How well do first-principles methods describe tetragonal Mo5Si3?

Formation energy: experiment: -285 kJ/mol, or -0.369 eV/atom (formation enthalpy, 298 K); -67 kcal/mol, or -0.363 eV/atom (formation enthalpy, T1 tetragonal) | calculated: PET-MAD (a learned potential that was trained on r²SCAN), at its own relaxed structure and not DFT's -0.401 eV/atom; BEEF-vdW, with its ensemble's spread -0.4 eV/atom; PBE0 -0.412 eV/atom; r²SCAN -0.399 eV/atom; revPBE -0.386 eV/atom; GGA-PBE -0.398 eV/atom; HSE -0.411 eV/atom; SCAN -0.363 eV/atom; r²SCAN0 -0.422 eV/atom; GGA-PBEsol -0.458 eV/atom; PET-OMat (a learned potential that was trained on PBE), at its own relaxed structure and not DFT's -0.4 eV/atom; vdW-DF-cx -0.417 eV/atom; BEEF-vdW -0.4 eV/atom; DFT-LDA -0.452 eV/atom
Lattice constant c: experiment: 4.87 Å (D8m) | calculated: PBE0 4.872 Å; r²SCANh 4.868 Å; r²SCAN+D4 4.881 Å; optB86b-vdW 4.899 Å; r²SCAN 4.895 Å; GGA-PBE 4.919 Å; GGA-PBEsol 4.87 Å; OFR2 4.876 Å; r²SCAN0 4.857 Å; DFT-LDA 4.839 Å; HSE 4.843 Å; vdW-DF3-opt2 4.896 Å; vdW-DF2 5.028 Å; B3LYP 4.938 Å
C11: experiment: 446 GPa (single crystal) | calculated: r²SCAN 459 GPa
Lattice constant a: experiment: 9.648 Å (W5Si3 type); 9.642 Å; 9.643 Å (D8m) | calculated: PBE+D3 9.59 Å; GGA-PBEsol 9.609 Å; GGA-PBE 9.681 Å; B3LYP 9.704 Å; MS2 9.623 Å; r²SCAN 9.644 Å; HSE 9.604 Å; rev-vdW-DF2 9.661 Å; PBE0 9.597 Å; revPBE+D3 9.539 Å; BEEF-vdW 9.689 Å; r²SCAN+rVV10 9.624 Å; DFT-LDA 9.555 Å; optB86b-vdW 9.658 Å
C12: experiment: 174 GPa (single crystal) | calculated: r²SCAN 182 GPa
Volume: experiment: 14.17 Å³/atom (diffraction) | calculated: PET-OMATPES (a learned potential that was trained on r²SCAN), at its own relaxed structure and not DFT's 14.24 Å³/atom; SCAN 14.11 Å³/atom; revPBE+D3 13.72 Å³/atom; DFT-LDA 13.81 Å³/atom; GGA-PBE 14.41 Å³/atom; r²SCAN 14.22 Å³/atom; OFR2 14.09 Å³/atom; GGA-PBEsol 14.05 Å³/atom; AM05 13.97 Å³/atom; vdW-DF3-opt2 14.26 Å³/atom; r²SCANh 14.09 Å³/atom; rVV10 14.66 Å³/atom; MACE-MPA-0 (a learned potential that was trained on PBE), at its own relaxed structure and not DFT's 14.26 Å³/atom; HSE 14.02 Å³/atom